First-principles data

According to Stillinger-Weber (force field), Cd5HgS2Se4 [P3m1] has a G$_{VRH}$ of 31.55 GPa, a Young's modulus (Voigt–Reuss–Hill average) of 79.61 GPa, an elastic constant C$_{11}$ of 100.1 GPa, an elastic constant C$_{12}$ of 35.38 GPa, an elastic constant C$_{13}$ of 31.55 GPa and an elastic constant C$_{33}$ of 104.3 GPa.
At the DFT-PBE level, TiN shows a mean density of states in a window of roughly ±0.2 eV centred on E$_{F}$ of 0.429 states/eV per atom and an average Fermi velocity of 6.954 10⁵ m/s.
According to PET-OMat-S (machine-learned potential), Ni$_{4}$GeSi$_{3}$ [Pm] has a compression modulus of 156 GPa.
At the DFT-PBE level, MgZnO$_{2}$ [Pmn2$_{1}$] shows a compression modulus of 113 GPa.
At the DFT (LDA) level, Ca2AlTaO6 [I4/m] (-2% uniaxial strain along [100]) shows an average volume per atom of 10.7 Å^3/atom.
At the RPBE level, InGaP$_{2}$ [P3m1] shows a calculated smallest valence-to-conduction band gap at the same k-point of 0.790 eV. Measurements on Ga0.5In0.5P (alloy, F-43m) find a band gap of 1.9 eV (298 K, direct, random alloy (disordered Ga/In)).
At the DFT-PBE level, Mg2Cd3STe4 [Cm] (-1.6% uniaxial strain along [010]) shows a m$_{e}$* of 0.12 m0.
At the MACE-MPA-0 (machine-learned potential) level, NbN [P6$_{3}$mc] shows an average volume per atom of 13.0 Å^3/atom. In the lab, NbN (Fm-3m) shows a volume of 10.47 Å³/atom (diffraction).
According to DFT-PBEsol, InAlAsBi [Pmm2] (under +2.4% shear between [010] and [001]) has a mean nearest-neighbour (NN) spacing of 2.607 Å, a minimum distance from Bi to its nearest neighbors of 2.703 Å and a longest Bi–X distance (X = first-shell neighbor) of 2.845 Å.
According to DFT-PBEsol, KSn$_{2}$ [Fd-3m] has an average volume per atom of 30.9 Å^3/atom.
According to DFT-PBEsol, Cs$_{2}$Ca$_{2}$Cl$_{5}$Br [Cmmm] has a formation energy of -2.30 eV/atom.
According to DFT-PBE, CdSe [Fm-3m] has a ν (Hill average) of 0.305, a longitudinal acoustic velocity (polycrystalline average) of 3.807 km s⁻¹, an aggregate shear-wave velocity V$_{S}$ of 2.017 km s⁻¹ and a Θ$_{D}$ (elastic) of 234.4 K. Experimentally, CdSe (P63mc) has a Poisson's ratio of 0.37, a longitudinal speed of sound of 3.63 km/s and a Debye temperature of 180 K. Experimentally, CdSe (hexagonal, class 6mm, P63mc) has a transverse speed of sound of 1540 m/s (piezoelectrically stiffened shear mode v4D).
According to r²SCAN+rVV10, MoSSe [P-6m2] has a calculated smallest valence-to-conduction band gap at the same k-point of 0.992 eV.
At the hybrid DFT (HSE06) level, TiMoN$_{2}$ [Pmm2] shows a calculated energy band gap of 0.00 eV.
At the MACE-MPA-0 (machine-learned potential) level, CaHfAg$_{7}$Hg$_{3}$ [Pm] shows a G$_{VRH}$ of 17.06 GPa and a Young's modulus (Voigt–Reuss–Hill average) of 46.44 GPa.
According to DFT-PBEsol, RuCo3Si8 [Cmmm] has a mean density of states in a window of roughly ±0.4 eV centred on E$_{F}$ of 0.418 states/eV per atom.
At the HSE06@PBE level, Ga$_{2}$S$_{2}$Se [Imm2] ((100) biaxial strain, ε = +1.2%) shows a calculated smallest valence-to-conduction band gap at the same k-point of 1.474 eV.
At the PET-MAD-S 1.6 (machine-learned potential) level, Zr$_{10}$AlGaPb$_{6}$ [P-31m] (remark: without LO-TO splitting) shows a highest optical phonon frequency at Γ of 328 cm-1.
At the PET-MAD-S 1.6 (machine-learned potential) level, Cu5S4Te [Cm] shows an average volume per atom of 18.5 Å^3/atom.
According to DFT-PBEsol, a two-dimensional structure of GaTe (+1.5% uniaxial strain along the shortest lattice vector) has an E$_{vac}$ − E$_{VBM}$ of 5.33 eV.
According to DFT (LDA), PtSSe [P-6m2] has a mean density of states in a window of roughly ±0.2 eV centred on E$_{F}$ of 0.580 states/eV per atom.
At the DFT (r2SCAN) level, NbAs [I4$_{1}$md] shows an average volume per atom of 17.7 Å^3/atom. As measured, it has a volume of 17.39 Å³/atom (diffraction).
At the AM05 level, CoNi5O6 [P-3m1] shows a mean density of states in a window of roughly ±0.4 eV centred on E$_{F}$ of 0.409 states/eV per atom, a spin polarization near the Fermi level of -40.76 % and a largest local spin magnetic moment μ$_{spin}$ of 2.295 Bohr magnetons.
At the DFT-PBEsol level, Ga$_{3}$AlN$_{4}$ [P-43m] ((001) biaxial strain, ε = +1%) shows a lowest optical phonon frequency at Γ (imaginary shown as negative) of 188.6 cm-1, a one-third of the trace of the high-frequency dielectric tensor of 5.558, a static refractive index n(0) averaged over directions of 2.358 and a linear birefringence (e-ray index minus o-ray index) of -0.004.
According to PET-MAD-S 1.6 (machine-learned potential), Zn2STe [P3m1] (at 1 GPa) (remark: without LO-TO splitting) has a highest optical phonon frequency at Γ of 298 cm-1.
At the DFT (r2SCAN) level, Hf$_{2}$S$_{2}$TeSe [P3m1] shows a mean density of states in a window of roughly ±0.4 eV centred on E$_{F}$ of 0.137 states/eV per atom.
At the DFT-PBEsol level, fluorite-type NiSi$_{2}$ (uniaxial [110] strain of -3%) shows a lowest optical phonon frequency at Γ (imaginary shown as negative) of 302.7 cm-1.
At the WC level, Ca$_{7}$La [P-6m2] shows a mean density of states in a window of roughly ±0.2 eV centred on E$_{F}$ of 1.577 states/eV per atom.
At the PET-OMAD-S (machine-learned potential) level, SnSi$_{3}$C$_{2}$Ge$_{2}$ [Amm2] shows a formation energy of 0.38 eV/atom.
At the HSE06@PBE level, Sb$_{2}$S$_{2}$Te [I4$_{1}$md] shows a calculated energy band gap of 1.51 eV.
At the PET-MAD-S 1.6 (machine-learned potential) level, ZrSi$_{3}$Ge$_{4}$ [Pm] shows a formation energy of 0.05 eV/atom.
According to HSE06+D3(BJ), Cs$_{2}$SnI$_{6}$ [Fm-3m] ((001) biaxial strain, ε = -3%) has a calculated smallest valence-to-conduction band gap at the same k-point of 0.437 eV.